Computed values

| Crystal | Symmetry | Case | measured | Functional | Remark | Result |
|---|---|---|---|---|---|---|
| Sn3SSe5 | - | selenium-site chlorine (site 4 of 5) in a sheet, 1/15 substitution | - | r2SCAN meta-GGA | - | a-axis length 3.823 Å; unit-cell edge length b 19.77 Å; thickness between the outermost atoms 3.253 Å; avg. dopant–NN distance (3 neighbors) 2.812 Å; change in the in-plane area per atom 0.345 % |
| ZrSiC2 | #186 | (11-20)-oriented surface, d_slab = 5.0 Å | - | DFT (PBEsol) | - | electron affinity 3.69 eV |
| Cs2ScTlCl6 | Fm-3m | - | - | DFT-LDA | - | calculated band-gap energy 3.06 eV |
| Zn12SeSTe10 | #1 | - | - | Stillinger-Weber (force field) | - | K0 63 GPa |
| PbMgSeTe | #160 | (11-20)-oriented surface, d_slab = 6.4 Å | - | PET-MAD-S 1.6 (machine-learned potential) | - | surface energy 0.50 J m-2 |
| ordered W0.5Mo0.5 | #65 | - | - | r2SCAN meta-GGA | - | D(E) averaged from about 0.2 eV below to about 0.2 eV above EF 0.483 states/eV per atom; avg. Fermi velocity vF 8.201 10⁵ m/s |
| NaYAsBr | #123 | neutral bromine vacancy defect, periodic cell with 32 atoms | - | DFT (PBEsol) | - | D(E) averaged from about 0.4 eV below to about 0.4 eV above EF 0.135 states/eV per atom |
| PbBi2ZrO6 | R3 | - | - | DFT-LDA | - | a-axis length 5.980 Å; c-axis lattice parameter 14.61 Å |
| H12CrN4Cl2I | #12 | neutral chlorine vacancy defect, vs. pure elements, 40 atoms/cell | - | SevenNet-l3i5 (machine-learned potential) | doubtful: it relaxed to a cell whose proportions differ from the given one's by over 8% | formation energy 2.22 eV |
| 1T-titanium(IV) selenide | #164 | two-dimensional (2D) nanosheet, 1 ML | - | optB88-vdW | - | D(E) averaged from about 0.2 eV below to about 0.2 eV above EF 0.283 states/eV per atom |
| indium zinc sulfide | - | sulfur-site chlorine (next to 3 Zn) in a sheet, 1/16 substitution | - | DFT (PBE) | doubtful: the moment doesn't fit the electron count, so bands are partly filled on this k-mesh | calculated largest energy gap near the Fermi level 0.669 eV; calculated HOMO-LUMO gap 0.000 eV |
| cadmium gallium sulfide | #5 | - | CdGa2S4 (I-4): volume = 22.37 Å³/atom (diffraction) | DFT (PBEsol) | - | cell volume per atom 22.1 Å³ per atom |
| FeSi-type OsSi | P213 | (001) surface, 4.7 Å film | - | r2SCAN meta-GGA | doubtful: it includes the strain energy of another functional's geometry | surface energy 2.67 J m-2 |
| Pb2SeTe | R-3m | (11-20) surface, 4.4 Å film | - | DFT (PBE) | - | ionisation energy 4.70 eV |
| zinc-blende Si0.5Ge0.5 | #216 | (110)-oriented surface, H-capped slab of thickness 9.8 Å | - | AM05 | - | electron affinity 3.25 eV |
| Sr2SnPbO6 | #225 | - | - | DFT (PBEsol) | - | cell volume per atom 14.2 Å³ per atom |